Computed values

Formula & Symmetry & Case & Functional & Result & measured \\
\hline
La$_4$Ge$_3$ & I-43d, no. 220 & - & r²SCAN & magnetic moment 0.00 Bohr magnetons per atom & - \\
InNaTe$_2$ & I4/mcm, no. 140 & - & the study of doping limits (r²SCAN+rVV10, against HSE06's band edges) & n-type doping limit below the conduction band minimum 0.16 eV; p-type doping limit relative to the valence band maximum -0.11 eV & - \\
NaMoN2 & Pbca & (101) surface & r²SCAN & surface energy 0.81 J m⁻² & - \\
Sr$_3$P$_2$O$_8$ & C2/c, no. 15 & - & r²SCAN & atomic volume 14.6 A^3/atom & Sr3P2O8 (R-3m): volume 12.69 Å³/atom (diffraction) \\
Hg3BeSe4 & I-42m & (001) surface & r²SCAN+rVV10 & electron affinity (semilocal DFT) 5.07 eV; depth of the valence band maximum below the vacuum level in semilocal DFT 5.36 eV & - \\
Ag$_2$S & P2$_1$2$_1$2$_1$, no. 19 & - & r²SCAN & magnetic moment 0.00 Bohr magnetons per atom & - \\
GdNaO$_2$ & I4$_1$/amd, no. 141 & - & r²SCAN (on a learned potential's structures, which DFT didn't relax again where its forces were small, with any size correction from that potential's own relaxations) & O vacancy migration barrier along the lowest-energy path 0.63 eV & - \\
BeZnSi$_2$N$_4$ (1 0 2) surface & I-4, no. 82 & - & r²SCAN+rVV10 & surface energy 2.75 J m⁻² & - \\